First-principles data

## alpha-Si₃N₄, +2% biaxial strain parallel to (0001)
DFT (r2SCAN) results
calculated band gap Eg: 4.87 eV
lab value: unstrained Si3N4 (P31c): optical gap = 5.6 eV (powder, diffuse reflectance edge)

## tetragonal BiCa₄SbO (space group I4mm)
DFT (PBEsol) results
cell volume per atom: 25.4 Å3/atom

## tetragonal Al₅Sb₃As₂ (space group I4̄m2)
LAK results
cell volume per atom: 27.7 Å3/atom

## rhombohedral AlLaO₃ (space group R3̄c), under 2 GPa pressure
DFT (PBEsol) results
calculated band gap Eg: 3.93 eV
lab value: AlLaO3 (R-3c) at ambient pressure: band gap = 5.6 eV (single crystal, optical measurement)

## α-CsCl (space group Pm3̄m), +0.5% biaxial strain parallel to (001)
DFT (PBE) results
cell volume per atom: 37.5 Å3/atom
lab value: unstrained CsCl (Pm-3m): volume = 34.84 Å³/atom (diffraction)

## chalcopyrite AgGaS2 (space group I-42d)
GLLB-SC results
calculated band gap Eg: 2.30 eV
lab value: band gap = 2.73 eV (chalcopyrite, 300 K)

## rhombohedral Al₂O₃ (space group R3m), ε_[0001] = +1.6%, uniaxial
DFT (PBE) results
total energy per atom referenced to zero strain: 2.331 meV/atom
applied uniaxial stress (σ > 0 for tension): 5.326 GPa

## tetragonal Zr₂Pb₃Se₇ (space group I4/mmm)
LAK results
remark: doubtful: it includes the strain energy of another functional's geometry
E_form: -0.78 eV atom⁻¹